First-principles data

## monoclinic HfO2 (P21/c, monoclinic), +0.75% biaxial strain in the (001) plane
PBE results
atomic volume: 11.8 A^3/atom
experimental value: unstrained HfO2 (P21/c): volume = 11.53 Å³/atom (diffraction)

## hafnium zirconium nitride (HfZr2N3) (Cmcm, orthorhombic), -2% biaxial strain in the (001) plane
PET-OMAD-S (machine-learned potential) results
atomic volume: 11.3 A^3/atom

## calcium magnesium sulfide (CaMgS2) (P4/mmm, tetragonal)
PET-MAD-S 1.6 (machine-learned potential) results
atomic volume: 20.6 A^3/atom

## In3GaSe3S, nanosheet, +2.4% biaxial strain in its plane
HSE06@PBE results
calculated lowest direct band-gap energy E_dir: 1.840 eV

## B20 CoSi (P213, cubic), at 8 GPa
GFN1-xTB (tight binding) results
atomic volume: 11.1 A^3/atom

## sodium zinc germanide (NaZn2Ge2) (I4/mmm, tetragonal), +2% uniaxial strain along [001], other dimensions held
MACE-MPA-0 (machine-learned potential) results
remark: without LO-TO splitting
ω_max(Γ): 213 cm^-1

## Pb3C2Ge (P3m1, trigonal)
TPSS results
average DOS within approximately ±0.2 eV of the Fermi level: 0.238 states/eV per atom

## vanadium tantalum carbide (VTa5C6) (P-3m1, trigonal), on the lattice of ZrTa5C6
r2SCAN results
average nearest-neighbour interatomic distance: 2.242 Å
V-site bond length averaged over the 6 nearest neighbours: 2.201 Å

## strontium barium zirconium oxide (SrBaZr2O6) (P4/mmm, tetragonal), -0.75% uniaxial strain along [100]
PBEsol results
strain energy: 0.865 meV atom⁻¹
stress along the uniaxial loading direction (positive for tension): -2.360 GPa

## W4SeS7 (R3m, rhombohedral), +0.5% biaxial strain in the (0001) plane
GFN1-xTB (tight binding) results
strain energy: 0.616 meV atom⁻¹
average in-plane stress (tensile positive): 1.142 GPa

## strontium titanium oxide (SrTiO3) (P4/mbm, tetragonal), +1.6% biaxial strain in the (110) plane
B3LYP results
calculated lowest direct band-gap energy E_dir: 3.638 eV
experimental value: unstrained SrTiO3 (cubic perovskite, Pm-3m): smallest direct gap = 3.75 eV (Γ-Γ)

## Co (Fm-3m, cubic)
SevenNet-l3i5 (machine-learned potential) results
aggregate compressional wave velocity VP: 4.529 km/s
polycrystalline shear wave velocity: 2.654 km/s
θD from the mean sound velocity: 394.7 K
experimental value: Debye temperature = 410 K (cubic); Co (P63/mmc): longitudinal speed of sound = 5.73 km/s (298 K), transverse speed of sound = 3000 m/s, or 3 km/s

## barium hafnium titanium oxide (Ba3HfTi2O9) (Cmmm, orthorhombic)
optB86b-vdW results
calculated bandgap energy: 2.12 eV

## alpha-PbO, -0.5% biaxial strain in the (001) plane
PET-OMat-S+D3(BJ) (machine-learned potential) results
strain energy: 0.356 meV atom⁻¹
average in-plane stress (tensile positive): -0.578 GPa

## Ge2N2O (Cmc21), +2% biaxial strain in the (001) plane
LDA results
electron band mass: 0.31 m_0

## NbIrAl2 intermetallic (I-4m2, tetragonal)
MACE-MPA-0 (machine-learned potential) results
atomic volume: 15.5 A^3/atom